DFT results

[r2SCAN+U+rVV10] Co7Si6O12Cl14 (P-3): V/N = 17.9 Å³ per atom
[DFT-HSE06] Cs3CuSiTe4 (P212121): V/N = 41.5 Å³ per atom
[DFT-r2SCAN] Ti₃TaN₄ (titanium tantalum nitride) (#221): V/N = 9.8 Å³ per atom
[r2SCAN+rVV10] platinum ditelluride (#166): V/N = 27.2 Å³ per atom; vs measured: PtTe2 (P-3m1): volume 24.43 Å³/atom (diffraction)
[optB86b-vdW] beta-indium(III) selenide: V/N = 25.4 Å³ per atom; vs measured: volume 27.85 Å³/atom (diffraction)
[r2SCAN+U] Mn₂PtO₆ (manganese platinum oxide) (#162): V/N = 9.6 Å³ per atom
[DFT-HSE06] Na₆BaCa₃Nb₂P₈ (#164): V/N = 24.6 Å³ per atom
[r2SCAN+rVV10] HgZnBe₂Te₄ (mercury zinc beryllium telluride) (#25): V/N = 26.7 Å³ per atom
[DFT-r2SCAN] LaHTe (#187): V/N = 23.1 Å³ per atom
[r2SCAN+rVV10] CdPdO₃ (cadmium palladium oxide) (#148): V/N = 12.1 Å³ per atom
[r2SCAN+rVV10] Cd₃SeS₂ (#43): V/N = 26.1 Å³ per atom
[DFT-r2SCAN] Sc₆WO₁₂ (scandium tungsten oxide) (#148): V/N = 11.4 Å³ per atom; vs measured: volume 11.66 Å³/atom (diffraction)